{"compound": "MgCuO2", "space_group": "Amm2, No. 38", "method": "vdW-DF-C09", "calculated band gap [eV]": 0.0}
{"compound": "Ti3WIrCu5", "space_group": "Amm2, No. 38", "system": "pressurized to 8 GPa", "method": "vdW-DF-C09", "volume [Å³ per atom]": 13}
{"compound": "Tl6NbAsSe8", "space_group": "P-43m, No. 215", "system": "(001) biaxial strain, ε = -2%", "method": "PBE", "volume [Å³ per atom]": 31}
{"compound": "ordered Ge0.5Si0.5O2", "space_group": "Pc, No. 7", "method": "PBE", "mean electron effective mass [electron masses]": 0.62}
{"compound": "boron nitride", "space_group": "P-6m2, No. 187", "system": "initially P-6m2", "lab value": "BN (F-43m): volume = 5.91 Å³/atom (diffraction)", "method": "rev-vdW-DF2", "volume [Å³ per atom]": 9}
{"compound": "ordered AlP0.5As0.5", "space_group": "P-4m2, No. 115", "system": "(001) biaxial strain, ε = +1.2%", "method": "PBE", "strain normal to the (001) plane [%]": -1.157}
{"compound": "ordered KAgSe0.5Te0.5", "space_group": "P4mm, No. 99", "system": "+2.4% strain along [001], no Poisson relaxation", "method": "PET-OMat-S+D3(BJ) (machine-learned potential)", "lowest optical phonon at the zone centre (negative if imaginary) [cm⁻¹]": 33.92}
{"compound": "LiMn2Te4", "space_group": "Fd-3m, No. 227", "system": "FM state", "method": "LDA", "density of states within about 0.4 eV of the Fermi level [states/eV per atom]": 0.630, "largest spin moment on one atom [μB]": 3.332}